Computed values

[r²SCAN] ScAg4 [I4/m]: rigidity modulus = 39 GPa, E-modulus = 105 GPa
[r²SCAN+rVV10] copper antimonide (CuSb2) [Fm-3m, #225], (211) face: surface energy γ = 0.46 J/m²
[r²SCAN+rVV10] MgKBO3 [P213, #198]: cell volume per atom = 13.0 Å³ per atom [experimental value: volume 13.30 Å³/atom (295 K, diffraction)]
[r²SCAN] Li-La-Mg compound LiLaMg2 [P42/mmc, #131], (110) face: surface energy γ = 0.83 J/m²
[r²SCAN] barium strontium bismuth fluoride (BaSr2BiF4) [P4mm, #99], (100) face: surface energy γ = 0.63 J/m²
[Boltzmann equation in r²SCAN] Ag2BeSiTe4 [I-4], temperature: 300: Tr(κ_L)/3 at 300 K from DFT (r2SCAN) and the Boltzmann transport equation = 1.59 W m-1 K-1, 300 K lattice thermal conductivity (LTC) in the lowest-κ direction from r2SCAN Boltzmann transport calculations = 1.44 W m-1 K-1, ratio of maximum to minimum directional lattice thermal conductivity at 300 K from the Boltzmann transport equation with the r2SCAN functional = 1.16, mean ratio of phonon line width to phonon frequency at 300 K (DFT-BTE, r2SCAN) = 2.75 %, relative coherence contribution to the lattice thermal conductivity at 300 K (BTE, r2SCAN) = 5.79 %
[HSE06] GaBi2AsTe6 [R3, #146]: computed direct band gap = 0.89 eV
[HSEsol] MgAl2Se4 [R-3m]: computed direct band gap = 2.05 eV, theoretical density = 3.89 g cm⁻³, ΔE vs. competing phases = 31 meV/atom
[r²SCAN+rVV10] ordered GaSe0.5S0.5 [P63mc, #186], (10-13) face (remark: may be polar): surface energy γ = 0.83 J/m²
[r²SCAN] Zr10Ni10Cu3Sn4Bi9 [R3]: ΔE_f = -0.47 eV/atom
[r²SCAN] WYO3N [P41, #76]: bulk elastic modulus = 141 GPa
[r²SCAN+rVV10] In4Ge4Si4AsP3 [Cm]: bulk elastic modulus = 74 GPa